Q: What does DFT-LDA give for tetragonal UCoGa5 (P4/mmm) (+0.5% biaxial strain parallel to (001))?
A: The computed band gap is 0.00 eV.
Experiment gives unstrained UCoGa5 (P4/mmm) a band gap of 0 eV (a metal, no gap).

Q: What does r2SCAN meta-GGA give for monoclinic C6H8N8S8 (C2/m) (P = 3 GPa)?
A: The computed band gap is 0.00 eV.

Task: estimate the HSE06 hybrid DFT result for Mg3Hg2SeTe4 (R3m) (+2% biaxial strain in the (0001) plane).
Answer: strain normal to the (0001) plane -1.512 %

Q: What does PET-OMat-S (machine-learned potential) give for cubic HfLi4Zn (F-43m)?
A: The shear modulus (Hill average) is 18.89 GPa, the Young's modulus (Hill average) is 48.68 GPa, the elastic constant C11 is 59.19 GPa, the elastic constant C12 is 27.98 GPa, the elastic constant C44 is 21.46 GPa and the Poisson's ratio (Hill average) is 0.289.

Task: estimate the rVV10 result for rhombohedral NbSnPtS6 (R3).
Answer: volume 22.0 Å³ per atom

Task: estimate the rVV10 result for monoclinic C6H4BBrO2 (C2/c).
Answer: mean electron effective mass 1.53 electron masses

Task: estimate the rVV10 result for triclinic C50H60N4S2 (P-1) (P = 4 GPa) (remark: doubtful: the cell isn't fully relaxed).
Answer: volume 7.6 Å³ per atom
Experimentally, C50H60N4S2 (P-1) at ambient pressure has a volume of 9.71 Å³/atom (293 K, diffraction).

Task: estimate the MACE-MPA-0 (machine-learned potential) result for Sr4Ru2CoNiSi4 (P1).
Answer: shear modulus (Hill average) 23.77 GPa, Young's modulus (Hill average) 58.42 GPa, highest zone-centre vibration of the computed cell 337.7 cm⁻¹, energy relative to the I-42m order 2.135 meV/atom, Poisson's ratio (Hill average) 0.229 and longitudinal speed of sound in a polycrystal 3.863 km/s

Q: What does rev-vdW-DF2 give for montroydite (HgO) (Pnma) (+0.75% [100] uniaxial strain) (remark: without LO-TO splitting)?
A: The highest zone-center phonon frequency is 551 cm⁻¹.

Q: What does r2SCAN meta-GGA give for tetragonal HfZrIn6 (I4mm)?
A: The volume is 22.2 Å³ per atom.

Task: estimate the r2SCAN meta-GGA result for cubic TiSb (P2_13) (using the ZrSb cell parameters).
Answer: bulk modulus 51 GPa

Task: estimate the HSE03 result for TiNbMn4 (P-3m1).
Answer: computed band gap 0.00 eV

Task: estimate the HSE06 hybrid DFT result for monoclinic Cr3Co7 (C2/m) (remark: doubtful: a missing or small moment may come from starting with too little spin, or none).
Answer: density of states within about 0.2 eV of the Fermi level 0.518 states/eV per atom

Q: What does DFT (PBEsol) give for tetragonal Ag4Zn5Al (P4/mmm) (remark: doubtful)?
A: The density of states within about 0.2 eV of the Fermi level is 0.265 states/eV per atom.

Q: What does HSE06 hybrid DFT give for rhombohedral Na4Co3IrTe8 (R-3m) (using the Ag4Co3IrTe8 cell parameters)?
A: The computed smallest direct gap is 0.988 eV.

Task: estimate the SevenNet-l3i5 (machine-learned potential) result for BaIn2B2O7 (Cmcm).
Answer: shear modulus (Hill average) 17.01 GPa, Young's modulus (Hill average) 47.10 GPa, Poisson's ratio (Hill average) 0.384, longitudinal speed of sound in a polycrystal 4.390 km/s, transverse speed of sound in a polycrystal 1.903 km/s and elastic Debye temperature 261.0 K

Q: What does PET-OMat-S (machine-learned potential) give for cubic Laves phase HfNi2?
A: The bulk modulus is 174 GPa.

Q: What does evGW0@r2SCAN give for hexagonal ScIn3C3 (P6_3/mmc) (using the ScGa3C3 cell parameters)?
A: The computed band gap is 1.33 eV.

Task: estimate the PET-OMat-S (machine-learned potential) result for monoclinic Ni3Al5 (C2/m) (-3% biaxial strain parallel to (001)).
Answer: energy relative to the unstrained cell 11.36 meV/atom and mean in-plane stress, positive in tension -4.559 GPa

Task: estimate the OFR2 result for trigonal Zr3NbGa2C2 (P-3m1) (remark: doubtful: it includes the strain energy of another functional's geometry).
Answer: formation energy -0.78 eV per atom

Q: What does DFT (PBEsol) give for tetragonal Li2CN2 (I4/mmm) (-1% biaxial strain parallel to (001))?
A: The strain normal to the (001) plane is 0.624 %.

Task: estimate the DFT (PBEsol) result for LN-type ZnSnO3 (+2.4% [1-100] uniaxial strain).
Answer: mean electron effective mass 0.18 electron masses

Task: estimate the HSE06 hybrid DFT result for trigonal Al6P3AsSb2 (P3m1).
Answer: formation energy -0.49 eV per atom

Task: estimate the SCAN+rVV10 result for orthorhombic YNiCu (Pmma) (-1% biaxial strain parallel to (100)).
Answer: density of states within about 0.2 eV of the Fermi level 0.641 states/eV per atom